Computed values

[HSE06+D3] C6H14N4O6 in P21/c, +1.5% biaxial strain in the (100) plane: V/N = 8.7 A^3/atom; vs experiment: unstrained C6H14N4O6 (P21/c): volume = 9.17 Å³/atom (100 K, diffraction)